monoclinic Ge3Ni3PtSi (space group Pm) was studied in MACE-MPA-0 (machine-learned potential), where its volume per atom equals 14 Å³/atom.
Within DFT (PBEsol), orthorhombic N8Si6Sr (space group Imm2) (-3% uniaxial strain along [001]) is found to have an E(ε) − E(0) of 10.97 meV/atom and a tension-positive uniaxial stress of -9.717 GPa.
orthorhombic AgAlOSe (space group Pmm2) (at 2 GPa) was studied in r²SCAN+D3(BJ) (remark: doubtful), where its D(E) averaged from about 0.2 eV below to about 0.2 eV above E_F equals 0.299 states/eV per atom.
Sn2SbVO6 (space group Amm2) was studied in DFT (PBE), where its lowest zone-centre optic mode frequency (negative when imaginary) equals -123.3 1/cm.
tetragonal BrITl2 (space group P4/mmm) was studied in SevenNet-0 (machine-learned potential) (remark: without LO-TO splitting), where its highest-frequency Γ mode without LO–TO splitting equals 48 1/cm.
trigonal Al2InN3 (space group P-3m1) (+2% biaxial strain in the (0001) plane) was studied in DFT (PBE) (remark: doubtful), where its average electron effective mass equals 0.34 m0.
tetragonal InN2Sc (space group P4/mmm) was studied in DFT (PBE), where its K_0 equals 177 GPa.
Within PET-OMat-S (machine-learned potential), cubic tungsten trioxide (+2.4% biaxial strain in the (001) plane, other dimensions held) (remark: without LO-TO splitting) is found to have a highest-frequency Γ mode without LO–TO splitting of 588 1/cm.
Within revPBE, an isolated sheet of S4SnTi (-3% biaxial strain in its plane) (remark: doubtful) is found to have a vacuum work function of 6.1 eV.
Within SevenNet-0 (machine-learned potential), trigonal CFeV (space group P3m1) is found to have a lowest zone-centre optic mode frequency (negative when imaginary) of 187.4 1/cm.
2H-silicon (+2.4% uniaxial strain along [0001], other dimensions held) was studied in GFN1-xTB (tight binding), where its harmonic mean of the directional hole effective masses equals 0.381 m0, its E(ε) − E(0) equals 6.404 meV/atom and its tension-positive uniaxial stress equals 3.765 GPa. When unstrained Si (phase not stated) is measured, the hole mass is 0.16 m_e (smallest effective mass).
Within DFT (PBE), tetragonal cadmium fluoride (space group P4_2/mnm) (remark: without LO-TO splitting) is found to have a highest-frequency Γ mode without LO–TO splitting of 428 1/cm. In the lab, CdF2 (Fm-3m) shows a highest zone-centre phonon of 315 cm⁻¹ (300 K, Raman scattering).
trigonal Ga2Ge2Te5 (space group P-3m1) was studied in SevenNet-l3i5 (machine-learned potential) (remark: doubtful: it includes the strain energy of another functional's geometry), where its heat of formation equals -0.1 eV/atom.
monoclinic CoIrMn2 (space group C2/m) (at 7.5 GPa) was studied in AM05 (remark: not the ground state), where its total magnetic moment per atom equals 0.0 μ_B/atom.
orthorhombic Si2TiZr (space group Pmn2_1) (-0.5% biaxial strain in the (001) plane) was studied in MACE-MPA-0 (machine-learned potential), where its E(ε) − E(0) equals 0.865 meV/atom and its average in-plane normal stress (+ tensile, − compressive) equals -1.703 GPa.
Within DFT (PBE), AgCuAu2Sn2 (space group Immm) is found to have a D(E) averaged from about 0.2 eV below to about 0.2 eV above E_F of 0.352 states/eV per atom.